PBEsol run on cadmium indium sulfide (CdIn2S4) (Fmm2) finished: volume = 24.8 Å^3/atom [expt.: CdIn2S4 (Fd-3m): volume = 22.48 Å³/atom (diffraction)]
PBEsol run on Ge1 Ni1 Ti1 (Pnma), +1.2% biaxial strain in the (010) plane finished: strain-induced change in total energy = 2.628 meV atom⁻¹, average in-plane stress (σxx + σyy)/2 (tensile > 0) = 2.989 GPa
PET-OMAD-S+D3(BJ) (machine-learned potential) run on alpha-cesium lead triiodide, at 2 GPa finished: volume = 42.6 Å^3/atom [expt.: CsPbI3 (Pnma) at ambient pressure: volume = 47.46 Å³/atom (295 K, diffraction)]
PBEsol run on Ag2Cu2Al (R3m), +0.8% biaxial strain in the (0001) plane finished: εzz (z normal to the (0001) plane) = -0.644 %
PBEsol run on Ba2 O9 Sr1 Ti3 (Cmmm) finished: first-shell O bond distance (max.) = 1.997 angstrom
rSCAN run on carbon (C), 2D sheet, -0.5% uniaxial strain in its plane, at right angles to a shortest lattice vector (remark: doubtful: the k-mesh, or the interpolation on it, may be too coarse) finished: strain-induced change in total energy = 0.453 meV atom⁻¹, uniaxial stress as force per unit width (positive for tension) = -1.349 N/m
PBEsol run on As1 Fe2 La1 N1 (Cmcm), +2% biaxial strain in the (100) plane finished: first-shell As bond distance (max.) = 2.455 angstrom, εzz (z normal to the (100) plane) = -1.753 %
HSE06 run on Hf2 S8 Sn1 Ti1, 2D sheet, +0.8% biaxial strain in its plane finished: valence band maximum below the vacuum level = 6.92 eV
PBEsol run on ordered Hf0.5Ti0.5Si (Cmmm), at 10 GPa (remark: doubtful) finished: average Fermi velocity = 4.570 10⁵ m/s
PBE run on La2 O6 Sc1 Y1 (P4/mmm) finished: ΔEf = -3.17 eV per atom
AM05 run on Cu1 Hf1 O4 Sr1 (I4mm) finished: near-Fermi-level density of states (DOS, window half-width ≈ 0.2 eV) = 0.102 states/eV per atom
HSE06 run on Al4 Ga1 In3 O12 (R3) finished: theoretical lowest direct bandgap = 4.480 eV
PBEsol run on CrMoC2 (R-3m) finished: ρ_calc = 7.660 g cm⁻³, average nearest-neighbor distance = 2.082 angstrom, length of lattice vector a = 3.005 angstrom, c-axis length = 14.30 angstrom, mean bond length between the Cr site and its 6 nearest neighbours = 2.058 angstrom
PBEsol run on Hf1 N1 Ti1 (Cmmm), -1.2% uniaxial strain along [010] finished: volume = 13.4 Å^3/atom
MACE-MPA-0 (machine-learned potential) run on manganese silicon nitride (MnSiN2) (Pna2_1), +4.5% shear strain between [100] and [001] finished: strain-induced change in total energy = 3.410 meV atom⁻¹, shear stress component = 2.220 GPa
PBE+D3(BJ) run on Mo2 S1 Se7 W2 (P3m1), -0.8% biaxial strain in the (0001) plane finished: length of lattice vector a = 3.237 angstrom, c-axis length = 25.42 angstrom, ρ_calc = 8.238 g cm⁻³, average nearest-neighbor distance = 2.507 angstrom, minimum first-shell coordination distance d_min of S = 2.410 angstrom, first-shell S bond distance (max.) = 2.410 angstrom
PBE run on N5 Nb3 Ru2 (R-3m), at 9 GPa finished: length of lattice vector a = 3.188 angstrom, c-axis length = 34.44 angstrom, ρ_calc = 9.053 g cm⁻³, average nearest-neighbor distance = 2.139 angstrom, minimum first-shell coordination distance d_min of N = 2.078 angstrom, first-shell N bond distance (max.) = 2.230 angstrom
PBEsol run on 4H-silicon carbide (P6_3mc), at 3 GPa finished: static dielectric constant κ = 10.5 [expt.: SiC (4H, P63mc) at ambient pressure: static permittivity = 9.7 (300 K)]
PBE run on Na2 O3 Pt1 (Fddd) finished: length of lattice vector a = 6.466 angstrom, b lattice parameter = 9.070 angstrom, c-axis length = 19.02 angstrom, ρ_calc = 6.884 g cm⁻³, average nearest-neighbor distance = 2.155 angstrom, minimum first-shell coordination distance d_min of O = 2.072 angstrom [expt.: a = 6.282, b = 9.062, c = 18.838 Å (diffraction, on the paper's own axes)]
HSE06@PBE run on Ba1 Hf2 O6 Sr1 (P4/mmm) finished: theoretical electronic band gap = 5.39 eV
SevenNet-l3i5 (machine-learned potential) run on Al4 Sr1 (I4/mmm) finished: volume = 22.4 Å^3/atom
PET-OMAD-S (machine-learned potential) run on orthorhombic perovskite barium metaplumbate, +1% uniaxial strain along [100] finished: lowest optical phonon frequency at Γ (imaginary shown as negative) = 54.76 1/cm
PBEsol run on Co6 Fe1 Mn1 (Fm-3m) finished: magnetic moment = 1.69 μB/atom
r2SCAN run on ordered CdS0.5Se0.5 (Cm), +4.5% shear strain between [100] and [010] finished: average nearest-neighbor distance = 2.584 angstrom, minimum first-shell coordination distance d_min of S = 2.554 angstrom, first-shell S bond distance (max.) = 2.584 angstrom